{"formula": "LaYAl2O6", "sg": "P4/mmm, tetragonal", "xc": "PBE", "energy of formation [eV/atom]": -3.26}
{"formula": "2H-WSe2", "observed": "volume = 20.15 Å³/atom (diffraction)", "xc": "LDA", "volume [Å³/atom]": 19.5}